Computed values

We ran SCAN on EuSiSb2 (P3m1, No. 156) and found that its computed band gap is 0.00 eV. When SrPbH4 (P-6m2, No. 187) is calculated with PET-OMat-S (machine-learned potential), the volume is 13.2 Å³ per atom. When ordered Ge0.5Si0.5O2 (Cmmm, No. 65) (uniaxial strain ∥ [010]: +3%, transverse dimensions constant) is calculated with DFT (LDA) (remark: doubtful: it includes the strain energy of another functional's geometry), the energy relative to the unstrained cell is 22.19 meV/atom. We ran PBE+D3(BJ) on cubic AlSb and found that its shear modulus (Hill average) is 29.49 GPa, its Young's modulus (Hill average) is 74.97 GPa, its elastic constant C11 is 81.50 GPa, its elastic constant C12 is 41.14 GPa and its elastic constant C44 is 38.02 GPa. Experiment gives AlSb (F-43m) a shear modulus of 31.9 GPa, a Young's modulus of 79.4 GPa (zincblende, isotropic polycrystal average), a C11 of 89.4 GPa (ZnS type, single crystal, adiabatic), a C12 of 44.3 GPa (300 K) and a C44 of 41.6 GPa (cubic ZnS structure).